Simulation summary

Compound, Symmetry, Functional, Remark, Theoretical band gap [eV], experiment
Ir2NdP2, P4/nmm, r2SCAN meta-GGA, 4f levels left out, 0.00, -
MnMg3Te4, P-4m2, r²SCANh, -, 3.43, -
MgCd2Se2S, Cmc21, TASK, -, 3.13, -
AlGaN2, Pna2_1, HSE06 hybrid DFT, -, 4.25, -
RhV7, Im-3m, r2SCAN meta-GGA, -, 0.00, -
Bi3AsTe6, R3m, HSE06 hybrid DFT, -, 0.65, -
MgSr2TeO6, C2/m, HSE06 hybrid DFT, -, 4.64, -
α-GeSe, Pnma, optB86b-vdW, -, 0.61, band gap 1.16 eV (orthorhombic)
SnV3, Cmcm, r2SCAN meta-GGA, -, 0.00, "SnV3 (Pm-3n): band gap 0 eV (a metal, no gap)"
NiTiP2, Pnma, r2SCAN meta-GGA, -, 0.00, -
Bi3O2S3, C2/m, HSE06 hybrid DFT, -, 0.89, -
Sc4S3, I-43d, r2SCAN meta-GGA, -, 0.00, -
TiNiTeO6, P4_2nm, r²SCAN+U, -, 2.53, -
Tl3AsS3, R3m, DD-r²SCANH with spin-orbit coupling, -, 1.62, -
Nb2SrSb2O9, I4/mmm, G0W0 with spin-orbit coupling, -, 2.82, -
ZrTe5, Cmcm, HSE06 hybrid DFT, -, 0.00, "band gap 0.01 eV (orthorhombic Cmcm, single crystal, 2 K, magneto-optical transmission)"
ZnAg2GeS4, Pc, HSE06 hybrid DFT, -, 2.28, ZnAg2GeS4 (phase not stated): band gap 2.5 eV (powder)
SnTi3C2 MAX phase, -, r2SCAN meta-GGA, -, 0.00, -
CaRhAl, Pnma, r2SCAN meta-GGA, -, 0.00, -
ZrGeSi, C2/c, r2SCAN meta-GGA, -, 0.00, -
Ti3Ba4O10, Fmm2, G0W0 with spin-orbit coupling, -, 4.16, -
Zr2Hf3N4, C2/m, r2SCAN meta-GGA, -, 0.00, -
antiperovskite InTm3N, -, r²SCAN+rVV10, 4f levels left out, 0.00, -
PtSm2BaO5, P4/mbm, HSE06 hybrid DFT, 4f levels left out, 3.90, -
Al10CdO16, R3m, HSE06 hybrid DFT, -, 5.63, -
GaMg2AgSe4, I-42m, HSE06 hybrid DFT, -, 2.49, -
alpha-quartz SiO2, P3221, HSE06 hybrid DFT, -, 7.87, "band gap 9.0 eV (quartz, approximate)"
InZnAsTe, Pmn2_1, HSE06 hybrid DFT, -, 1.13, -
ZnSr2S3, Pnma, HSE06 hybrid DFT, -, 3.34, -
Gd4CaO7, P-1, HSE06 hybrid DFT, -, 5.30, -
Bi2SrO6, P-31m, HSE06 hybrid DFT, -, 2.80, optical gap 2.0 eV (diffuse reflectance)
BiCd4O10B3, Cm, HSE06 hybrid DFT, -, 3.55, -